compound & space group & system & experimental value & method & remark & result \\
\hline
AlBN2 & P-6m2 & at 1 GPa & - & PBE+D3(BJ) & - & mean atomic volume 11.7 Å^3/atom \\
rhombohedral Ge$_3$Si$_7$ & R3m & - & Ge3Si7 (alloy, Fd-3m): highest zone-centre phonon = 499 cm⁻¹ (film, Raman) & PET-OMat-S (machine-learned potential) & without LO-TO splitting & highest-frequency Γ mode without LO–TO splitting 480 cm⁻¹ \\
monoclinic TaNbC$_2$ & Cm & -4.5% uniaxial strain along [100] & - & PET-MAD-S 1.6 (machine-learned potential) & - & mean atomic volume 11.0 Å^3/atom \\
orthorhombic Ti$_2$NbCN$_2$ & Amm2 & -1% biaxial strain in the (100) plane & - & r2SCAN meta-GGA & - & lattice parameter along the a axis 4.349 Å; b 4.286 Å; lattice constant c 12.85 Å; ρ 6.340 g cm⁻³; average nearest-neighbour interatomic distance 2.114 Å; shortest bond length from C to its first coordination sphere 2.106 Å \\